First-principles data

| Compound | Symmetry | Case | Method | Calculated direct gap Eg,dir [eV] | lab value |
|---|---|---|---|---|---|
| Nb₂O₅ | #139 | - | HSE06@PBE | 2.915 | Nb2O5 (orthorhombic, Pbam): band gap = 3.5 eV |
| Y₂AgCuCl₈ | #81 | - | HSEsol | 4.626 | - |
| Li2O | Pn-3m | - | GW (G0W0 from LDA) | 5.282 | - |
| Li₄NCl | #166 | -3% (0001) biaxial strain | HSE06@PBE | 3.192 | - |
| ZrTi3O8 | Cmmm | - | DFT-LDA | 2.098 | - |
| LaLuO₃ | #156 | - | HSE06 hybrid DFT | 6.082 | LaLuO3 (Pnma): optical gap = 5.6 eV (at an unstated temperature, on a single crystal) |
| SiGe5N8 | Pm | - | HSE06@PBE | 3.841 | - |
| BaSrW₂O₈ | #82 | - | HSE06 hybrid DFT | 5.931 | - |